Calculations on monoclinic SrAuSe2 (C2/m) with DFT (r2SCAN) yield a volume of 28.0 Å³/atom.

With OFR2, we obtain for cubic TiOsFeAl (F-43m) a density of states within about 0.2 eV of the Fermi level of 0.782 states/eV per atom, a mean Fermi velocity of 2.667 10⁵ m/s, a spin polarisation near the Fermi level of -64.56 % and a largest spin moment on one atom of 0.949 μB.

Calculations on ScHSSe (Cmc21) (+3% biaxial strain in the (010) plane) with rev-vdW-DF2 yield a volume of 22.1 Å³/atom.

Calculations on monoclinic SnSiO4 (Cc) (+4.5% shear deformation between [001] and [010]) with HSE03 yield a calculated band gap of 4.58 eV.

Calculations on D019 MoCo3 with DFT (r2SCAN) yield a lattice constant a of 5.049 Å, a lattice constant c of 4.116 Å, a density of 9.967 g/cm³ and a mean distance to the nearest neighbour of 2.482 Å. When MoCo3 (P63/mmc) is measured, a = 5.125, c = 4.113 Å (quoted from experiment).

Calculations on monoclinic Ag3Rh3Cu6Al4 (Cm) with DFT (PBEsol) yield a lowest optical phonon at the zone centre (negative if imaginary) of 53.44 cm⁻¹.

With MS0, we obtain for tetragonal HfAgSi2 (P4/nmm) a density of states within about 0.2 eV of the Fermi level of 0.389 states/eV per atom.

With DFT (PBEsol), we obtain for tetragonal EuMg2Ge2 (I4/mmm) a formation energy of -0.51 eV/atom.

Calculations on Ag2CrO2 (P-3m1) (spins up-up-down) with DFT (PBEsol) yield a density of states within about 0.4 eV of the Fermi level of 0.525 states/eV per atom, a spin polarisation near the Fermi level of 16.27 % and a largest spin moment on one atom of 2.465 μB.

Calculations on hexagonal BaAl2Fe2O7 (P63/m) (at a pressure of 4.5 GPa) with hybrid DFT (HSE06) yield a net magnetic moment of 0.83 μB/atom.

Calculations on tetragonal YSc2InN (P4/mmm) ((100) plane strained biaxially by +1.5%) with r2SCAN+rVV10 yield a density of states within about 0.2 eV of the Fermi level of 0.496 states/eV per atom.

Calculations on orthorhombic Hf6ZnAl5 (Cmmm) with PET-OMat-S (machine-learned potential) yield a bulk modulus of 102 GPa.

With DFT (PBEsol), we obtain for rhombohedral Sc3S2 (R-3m) a density of states within about 0.2 eV of the Fermi level of 0.956 states/eV per atom.

Calculations on trigonal Mo2Se3Te (P3m1) with DFT (LDA) (remark: doubtful: it includes the strain energy of another functional's geometry) yield a formation energy of -0.59 eV/atom.

Calculations on monoclinic In3GaAl2As6 (Cm) ((001) plane strained biaxially by -1.2%) with DFT (PBEsol) yield a hole mass (harmonic mean over directions) of 0.085 m_e, a median energy of the optical transitions of 3.524 eV, an energy relative to the unstrained cell of 2.679 meV/atom and a mean in-plane stress, positive in tension of -1.335 GPa.

Calculations on CrCo2B4 (Immm) with PET-OMat-S (machine-learned potential) yield a shear modulus (Hill average) of 167.4 GPa, a Young's modulus (Hill average) of 424.6 GPa, a Poisson's ratio (Hill average) of 0.268, a longitudinal speed of sound in a polycrystal of 8.952 km/s, a transverse speed of sound in a polycrystal of 5.039 km/s and an elastic Debye temperature of 846.5 K.

With hybrid DFT (HSE06), we obtain for tetragonal Y2Ni4AlGe3 (P-4m2) (+3% strain along [100], no Poisson relaxation) a density of states within about 0.2 eV of the Fermi level of 0.434 states/eV per atom, an energy relative to the unstrained cell of 8.811 meV/atom and a uniaxial stress, positive in tension of 5.936 GPa.

With DFT (PBEsol), we obtain for hexagonal SnSiMn6Ge4 (P6/mmm) (remark: doubtful) a density of states within about 0.4 eV of the Fermi level of 0.708 states/eV per atom.

Calculations on rhombohedral lithium azide (R-3m) with hybrid DFT (HSE06) yield a calculated smallest direct gap of 5.473 eV.

With MN12-SX, we obtain for monoclinic MgCd2Te3 (Cc) ([010] axis strained uniaxially by +1%) a calculated band gap of 2.05 eV.

Calculations on TaNiGa (Cmcm) with rSCAN (remark: doubtful: it includes the strain energy of another functional's geometry) yield a formation energy of -0.31 eV/atom.

Calculations on monoclinic NbHf2Te3SSe2 (Cm) with MACE-MPA-0 (machine-learned potential) (remark: doubtful: it includes the strain energy of another functional's geometry) yield a formation energy of -0.95 eV/atom.

With DFT (PBEsol), we obtain for rocksalt tantalum monocarbide (Fm-3m) (remark: without LO-TO splitting) a highest zone-center phonon frequency of 561 cm-1.

Calculations on monoclinic SrCuMnGe2 (C2) with hybrid DFT (HSE06) (remark: not the ground state) yield a net magnetic moment of 0.76 μB/atom.

Calculations on orthorhombic Sc2S2Te (Immm) with hybrid DFT (HSE06) yield a lattice constant a of 3.906 Å, a lattice constant b of 5.091 Å, a lattice constant c of 12.63 Å, a density of 3.723 g/cm³, a mean distance to the nearest neighbour of 2.636 Å and a shortest distance from Te to its first shell of neighbours of 2.902 Å.

With sX-LDA, we obtain for B1 scandium phosphide a calculated band gap of 0.00 eV. In the lab, ScP (Fm-3m) shows a band gap of 1.1 eV.

Calculations on Pd2Pt2Al (I4/mmm) with SCAN (remark: doubtful: it includes the strain energy of another functional's geometry) yield a formation energy of -0.51 eV/atom.

With PET-MAD-S 1.6 (machine-learned potential), we obtain for Nb4InGaC2 (P-6m2) a bulk modulus of 149 GPa.

With PBE+U, we obtain for K5FeO4 (Pmmn) a lattice constant a of 7.893 Å, a lattice constant b of 8.338 Å and a lattice constant c of 6.274 Å.

With MACE-MPA-0 (machine-learned potential), we obtain for rhombohedral Ir3Pb4 (R-3m) a volume of 23.0 Å³/atom.

Calculations on monoclinic ZnCd4Se2Te3 (Cm) (fixed ZnHg4Se2Te3 cell) with DFT (PBEsol) (remark: doubtful: the gap is so narrow that the bands may be inverted) yield a mean electron effective mass of 0.05 m_e.

With MACE-MPA-0 (machine-learned potential), we obtain for tetragonal Ca4Zr3O10 (I4/mmm) a lowest optical phonon at the zone centre (negative if imaginary) of -159.2 cm⁻¹.